LiGa2SnSb in R3m by r2SCAN+rVV10 -> cell volume per atom 24.1 Å³ per atom
Ca6GeO8 in Fm-3m by r2SCAN -> cell volume per atom 13.8 Å³ per atom
Ga2O3 (gallium sesquioxide) in C2/c, no. 15 by r2SCAN -> cell volume per atom 10.3 Å³ per atom [experiment: Ga2O3 (C2/m): volume = 10.44 Å³/atom (273 K, diffraction)]
Ni3Ga2Al in P212121 by r2SCAN -> cell volume per atom 12.1 Å³ per atom